B2PAs [#26], (001) plane strained biaxially by +2.4%, remaining dimensions unchanged; PBEsol; calculated minimum direct energy gap 0.899 eV
Cd2BeO3 [#44], (001) in-plane biaxial strain of -2.4%; DD-RSH-CAM; calculated minimum direct energy gap 2.910 eV
CsHSe [#160]; r2SCAN; calculated minimum direct energy gap 3.156 eV
Zn5S4Se [I-4]; HSE06; calculated minimum direct energy gap 3.164 eV
Sn2F3Br [Cmcm], on the lattice of Sn2F3I; HSE06; calculated minimum direct energy gap 3.849 eV
Bi3Sr6IBr2 [#12], (001) plane strained biaxially by +4.5%, remaining dimensions unchanged; r2SCAN; calculated minimum direct energy gap 1.196 eV
Sc3CuN2S2 [#115]; optB88-vdW; calculated minimum direct energy gap 1.689 eV
NbAuF6 [#225]; HSE06; calculated minimum direct energy gap 4.206 eV
SrNaSb [#216]; r2SCAN; calculated minimum direct energy gap 2.084 eV
Al2CO [#166], pressure: 12 GPa; HSE06; calculated minimum direct energy gap 2.008 eV
CdAg2GeTe4 [#121], with the lattice vectors of Ag2CdSiTe4; r2SCAN0; calculated minimum direct energy gap 1.367 eV
Ta2O5 [#65], pressure: 4.5 GPa; B3PW91; calculated minimum direct energy gap 4.502 eV [experimental value: Ta2O5 (Amm2) at ambient pressure: band gap 4.0 eV (powder, diffuse reflectance)]
ilmenite-type NbLiO3 [#148], (0001) plane strained biaxially by +1%, remaining dimensions unchanged; r2SCAN; calculated minimum direct energy gap 4.403 eV [experimental value: unstrained NbLiO3 (R3c): smallest direct gap 3.8 eV (single crystal, optical absorption)]
InGaN2 [P-4m2], at 10 GPa; HSE06; calculated minimum direct energy gap 1.649 eV [experimental value: In0.5Ga0.5N (alloy, wurtzite, P63mc): band gap 1.75 eV (film, 295 K, optical absorption)]
Ge2ScSbSe5 [#160]; MVS; calculated minimum direct energy gap 0.294 eV
Zn5MgS6 [#156]; DD-r2SCANH; calculated minimum direct energy gap 4.127 eV